{"compound": "hexagonal GeC (germanium carbide)", "space_group": "P6̄m2, No. 187", "system": "atomically thin sheet, 1L", "method": "DFT-LDA", "conduction band minimum below the vacuum level [eV]": 3.1}
{"compound": "monoclinic HgZn₃S₄ (010) surface", "space_group": "Cm, No. 8", "system": "5.8 Å thick film", "method": "PBEsol+D3(BJ)", "remark": "doubtful: it includes the strain energy of another functional's geometry", "specific surface energy [J m-2]": 0.7}
{"compound": "ZrNBr", "space_group": "R-3m", "system": "sheet, 3 layers", "method": "DFT-LDA", "ionization energy [eV]": 6.4}
{"compound": "tetragonal MgZn₄O₅", "space_group": "I4̄, No. 82", "expt.": "Mg0.2Zn0.8O (wurtzite, P63mc): band gap 3.58 eV (film, 300 K, UV-Vis transmittance and reflectance)", "method": "DFT (PBE)", "calculated band gap [eV]": 1.4}
{"compound": "akimotoite (magnesium metasilicate)", "space_group": "R3̄, No. 148", "expt.": "volume 8.75 Å³/atom (diffraction)", "method": "DFT (PBEsol)", "average volume per atom [Å³ per atom]": 9}
{"compound": "orthorhombic TaWMoP₃", "space_group": "Amm2, No. 38", "method": "r2SCAN meta-GGA", "mean density of states in a window of roughly ±0.4 eV centred on EF [states/eV per atom]": 0.390}
{"compound": "tetragonal TiCo₂InN", "space_group": "P4/mmm, No. 123", "method": "HSE06 hybrid DFT", "calculated band gap [eV]": 0.0}
{"compound": "Y3As2P", "space_group": "Immm", "method": "DFT (PBEsol)", "average volume per atom [Å³ per atom]": 23}
{"compound": "rhombohedral AlTaCSi", "space_group": "R3m, No. 160", "system": "Ge atom occupying a Si lattice site (Ge_Si), 1/7 substitution", "method": "revTPSS", "mean density of states in a window of roughly ±0.4 eV centred on EF [states/eV per atom]": 0.281}
{"compound": "rhombohedral TiTaC₂", "space_group": "R3̄m, No. 166", "system": "neutral Ta-on-Ti antisite defect (Ta_Ti), 28 atoms per supercell", "method": "DFT (PBEsol)", "average outward movement of the atoms coordinating the defect site [angstrom]": 0.016, "largest atomic shift in the host crystal [angstrom]": 0.016}
{"compound": "Au2O3", "space_group": "Fdd2", "expt.": "formation enthalpy -12.98 kJ/mol (298 K)", "method": "MACE-MPA-0 (machine-learned potential)", "E_f [eV/atom]": -0.2}
{"compound": "orthorhombic W₃GeSi₅", "space_group": "Fmm2, No. 42", "system": "Zr atom occupying a W lattice site (Zr_W) (next to 1 Ge and 9 Si), 1/9 substitution", "method": "DFT (PBE)", "remark": "doubtful: it includes the strain energy of another functional's geometry", "substitutional energy [eV]": -0.1}
{"compound": "monoclinic WMoSi₄ (100) surface", "space_group": "C2/m, No. 12", "system": "3.9 Å thick film", "method": "DFT (PBE)", "workfunction [eV]": 4.6}
{"compound": "WMoS4", "space_group": "Cm", "system": "sheet, 2 layers", "method": "HSE06@PBE", "remark": "doubtful", "ionization energy [eV]": 5.6}
{"compound": "monoclinic ZnCd₂Hg₃S₃Te₃", "space_group": "Cm, No. 8", "system": "neutral Te-on-Hg antisite defect (Te_Hg) (site 2 of 2), 36 atoms per supercell", "method": "r2SCAN meta-GGA", "average outward movement of the atoms coordinating the defect site [angstrom]": 0.112, "largest atomic shift in the host crystal [angstrom]": 0.236}
{"compound": "monoclinic CuInSeS (010) surface", "space_group": "Cc, No. 9", "system": "4.0 Å thick film", "expt.": "bulk CuInSeS (alloy, I-42d): band gap 1.2 eV", "method": "DFT (PBEsol)", "calculated smallest direct gap [eV]": 1.398}